formula, space group, system, theory, remark, result, observed
Y2NiIn8, P4/mmm, -, PBE, -, ΔHf -0.35 eV atom⁻¹, -
CdGe2I6, P-3m1, +3% (0001) biaxial strain, GLLB-SC, doubtful, hole effective mass mh* harmonically averaged over directions 0.861 m_0, -
Ruddlesden-Popper Ba2ZrO4, I4/mmm, -, PBE, doubtful, static relative permittivity 40.4, -
Co5Fe2, I4/mmm, -0.5% (001) biaxial strain, r2SCAN, -, calculated energy gap 0.00 eV, -
TaVC2, P-6m2, at 3 GPa, LDA, -, D(EF) 0.408 states/eV per atom; average Fermi velocity 4.510 10⁵ m/s, -
LiCoOSe, R3m, at 6 GPa, r2SCAN, -, effective mass of electrons 2.09 m_0, -
ordered Hf0.125Ti0.875Si, Pm, "(001) in-plane biaxial strain of -4.5%, no out-of-plane cell relaxation", PBE, -, DOS within ~0.4 eV of EF 0.355 states/eV per atom, -
Cu2Fe2AsSb, P4mm, -, PBE, -, DOS within ~0.2 eV of EF 0.473 states/eV per atom; spin polarization near EF -0.37 %; largest on-site spin moment 2.346 μ_B, -
CrZrN2Cl, F222, on the lattice of VZrN2Cl, vdW-DF-C09, -, magnetic moment 0.00 μB/atom, -
Zn4CdMgO6, P2/m, -0.8% (001) biaxial strain, PBE, doubtful, hole effective mass mh* harmonically averaged over directions 0.735 m_0, -
Sr2CrO4, Fmmm, -, PBEsol, not the ground state; doubtful: it relaxed to a cell whose proportions differ from the given one's by over 8%, cell volume per atom 12.6 Å³ per atom, Sr2CrO4 (Pna21): volume = 14.80 Å³/atom (diffraction)
ordered GaP0.5As0.5, P3m1, -3% (0001) biaxial strain, PBEsol, -, calculated smallest valence-to-conduction band gap at the same k-point 1.024 eV, "GaP0.5As0.5 (alloy, F-43m): smallest direct gap = 2.04 eV (polycrystal, 1e+17 carriers per cm³, 300 K, electroreflectance)"